Simulation summary

BCl3 [P63/m], scheme: MBD, parts: molecules / HSE06+TS / lattice energy from HSE06 with the Tkatchenko–Scheffler dispersion correction 34.0 kJ/mol
TlGe3SbTe5 [R3m] / GLLB-SC / calculated Eg,dir − Eg (GLLB-SC) 0.13 eV
Li2BaTe2 [Pnma] / r2SCAN / net magnetization 0.0 Bohr magnetons per atom
Mg4HgS5 [R3m] / r2SCAN / volume per atom 23 Å^3/atom
LaPdCuSi2 [I-4m2] / r2SCAN / net magnetization 0.0 Bohr magnetons per atom
ScHfSi2 [P21/m] / r2SCAN / formation energy from the elements -0.8 eV atom⁻¹
ThTi2O6 [P-31m] / HSE06 / calculated band-gap energy 4.9 eV
Co8GeSi2 [Immm] / r2SCAN / maximum on-site magnetic moment 1.90 μ_B / Js 1.00 T / modulus of the electron spin polarization P(EF) 37 % / energy of the lowest non-ferromagnetic order relative to the ferromagnetic state 56 meV per magnetic atom
CrB-type TaB / PBEsol / formation energy from the elements -0.9 eV atom⁻¹
Ta6Mo5Fe [Immm], (0 0 1) face / r2SCAN / vacuum work function 4.7 eV
TiGeSb [P4/nmm], (113) surface / r2SCAN / E_surf 1.1 J/m²
CrB-type HfNi / r²SCAN+DMFT at 600 K with a fixed double counting, paramagnetic / charge gap of the paramagnetic DMFT solution 0.0 eV / DMFT mass enhancement 1.04 / DMFT Sommerfeld coefficient Cel/T per formula unit 2.5 mJ/(mol K²) / maximum DMFT instantaneous local moment √⟨m_z²⟩ 1.02 μ_B / DMFT long-time local moment along one axis in the paramagnetic state, maximum over sites 0.02 μ_B
LuGa(BO3)2 [R-3] / r2SCAN / crystal density 6.11 g/cm³ / energy relative to competing phases 4 meV/atom / E_coh 6.49 eV atom⁻¹
BaMg2S3 [Immm], (0 0 1) face / r2SCAN / E_surf 0.6 J/m²
ScB3O6 [Ibam] / HSE06 / calculated band-gap energy 5.9 eV
Mn4Co5Ga [R-3m] / r2SCAN / formation energy from the elements -0.2 eV atom⁻¹
KLiTe [P4/nmm] / r²SCAN, at 300 K with vibrations / r2SCAN volume at 300 K including vibrational effects 30.96 Å^3/atom [experiment: volume 30.12 Å³/atom (diffraction)]
Zn2BeO3 [Imm2] / HSE06 / volume per atom 10 Å^3/atom
MnFe7 [I4/mmm], (105) surface / r2SCAN / E_surf 2.4 J/m²
CuCrTeO6 [Pnn2] / HSE06 / calculated minimum direct band gap 1.04 eV
MgHfO3 [R3c] / HSE06 / calculated minimum direct band gap 6.97 eV / calculated band gap including spin-orbit coupling 6.93 eV
BiNiO(AsO4) [P-1] / r²SCAN+U / B0 76 GPa
K2BiF5 [Pnma] / r²SCAN+rVV10 / crystal density 4.72 g/cm³ / energy relative to competing phases -3 meV/atom / E_coh 3.98 eV atom⁻¹
NiPt8 [I4/mmm] / r2SCAN / net magnetization 0.3 Bohr magnetons per atom